DFT results

HSE06 run on beta-HgS [F-43m, No. 216] finished: theoretical bandgap energy = 0.41 eV [experiment: HgS (F-43m): optical gap 0.54 eV (film, absorption edge from transmission and reflection)]
r²SCAN run on KNaO6At2 [R3] (remark: doubtful: two programs disagree under PBEsol) finished: theoretical bandgap energy = 1.99 eV
DD-RSH-CAM run on KSnHI2 [P21/m] finished: theoretical bandgap energy = 3.59 eV
GGA-PBEsol run on LaNi2P2 [I4/mmm, No. 139], at a pressure of 2.5 GPa finished: theoretical bandgap energy = 0.00 eV [experiment: LaNi2P2 (I4/mmm) at ambient pressure: band gap 0 eV (a metal, no gap)]
HSE06 run on alpha-rhombohedral B, uniaxial [11-20] strain of +2.25% finished: theoretical bandgap energy = 2.19 eV [experiment: unstrained B (phase not stated): band gap 1.55 eV (298 K)]
HSE06 run on BeZnGe2N4 [I-4, No. 82], at a pressure of 3 GPa finished: theoretical bandgap energy = 3.92 eV
HSE06+D3(BJ) run on 4H(a)-TaSe2, -2% (0001) biaxial strain finished: theoretical bandgap energy = 0.00 eV [experiment: unstrained TaSe2 (P63/mmc): band gap 0 eV (a metal, no gap)]
HISS run on SrCa2LaRh [P4/mmm], on the lattice of SrCa2LaNi finished: theoretical bandgap energy = 0.00 eV
LDA run on Sn3Si11 [I-4m2] (remark: doubtful: the gap is so narrow that the bands may be crossed or inverted) finished: theoretical bandgap energy = 0.04 eV
HSE06 run on Ba2LaSbO6 [C2/m] finished: theoretical bandgap energy = 5.80 eV
r²SCAN run on BaZn2O3 [Immm, No. 71] finished: theoretical bandgap energy = 2.11 eV
r²SCAN run on CrNi4 [I4/m, No. 87], with the lattice vectors of WNi4 finished: theoretical bandgap energy = 0.00 eV
HSE06 run on Al4CO4 [Cmc21, No. 36], uniaxial [010] strain of +2% finished: theoretical bandgap energy = 5.23 eV
r²SCAN+rVV10 run on ZrHfS3Te [P3m1], +1% biaxial strain in the (0001) plane finished: theoretical bandgap energy = 0.00 eV
MS2 run on InGa7Se6S2 [P3m1], at 1.5 GPa finished: theoretical bandgap energy = 1.29 eV
HSE06+D3(BJ) run on WMo3SSe7 [P3m1, No. 156], at a pressure of 6 GPa finished: theoretical bandgap energy = 0.68 eV